First-principles data

| Compound | Symmetry | Method | Enthalpy of formation [eV per atom] | lab value |
|---|---|---|---|---|
| Pt7Cu | #225 | r2SCAN | -0.08 | - |
| PbNd3O6 | #148 | HSE06 | -2.81 | - |
| LaGaGeH | #156 | r²SCAN+rVV10 | -0.65 | - |
| Ag2HgSI2 | #36 | r2SCAN | -0.30 | - |
| Sr2O(CN2) | #15 | rev-vdW-DF2 | -1.55 | - |
| ScSn3 | #221 | r2SCAN | -0.21 | - |
| NiGaMo2O8 | #1 | r²SCAN+U | -1.86 | - |
| Y3AlO6 | #36 | r2SCAN | -3.74 | - |
| BiHg2I2 | P21/c | r²SCAN+rVV10 | -0.20 | - |
| AgHg2GaS4 | #31 | r²SCAN+rVV10 | -0.41 | - |
| BaIrGe3 | #107 | r2SCAN | -0.56 | - |
| CuN3 | #141 | r²SCAN+rVV10 | 0.56 | formation enthalpy 281 kJ/mol |
| MgBe2P2 | P-3m1 | r²SCAN+rVV10 | -0.58 | - |
| LaSc(BO3)2 | #148 | HSE06 | -3.19 | - |
| Sr3DyRhO6 | #167 | r²SCAN+rVV10 | -2.90 | - |
| Cs2Mg3SnP4 | #8 | r²SCAN+rVV10 | -0.67 | - |
| Ca3TeO6 | P21/c | r²SCAN+rVV10 | -2.69 | - |
| Cu2Sb-type Mn2Sb | - | r2SCAN | -0.17 | formation enthalpy -7.8 kcal/mol (298 K) |
| KAgCO3 | #73 | r²SCAN+rVV10 | -1.45 | - |
| NaCu2O2 | #62 | r2SCAN | -1.00 | - |
| ordered Zr0.25Ti0.75N | #65 | r2SCAN | -1.90 | - |
| SrCaPd | #14 | r2SCAN | -0.48 | - |
| Ca4Al2Si2O11 | #5 | r²SCAN+rVV10 | -3.35 | - |
| MgZnO2 | Pna21 | r2SCAN | -2.25 | - |
| Li2CoGeO4 | #7 | r²SCAN+U | -1.99 | - |
| ZnIn2SnP4 | #121 | r2SCAN | -0.32 | - |
| MgTa2O6 | P42/mnm | r2SCAN | -3.13 | - |
| MgBeTe2 | #122 | r²SCANh | -0.77 | - |
| Nb2PtTe6 | #12 | r²SCAN+D4 | -0.48 | - |
| Ru2O5 | #15 | r2SCAN | -1.03 | - |
| Sc6CoRu5 | #71 | r2SCAN | -0.52 | - |
| La2Sc2O | #123 | r2SCAN | -1.28 | - |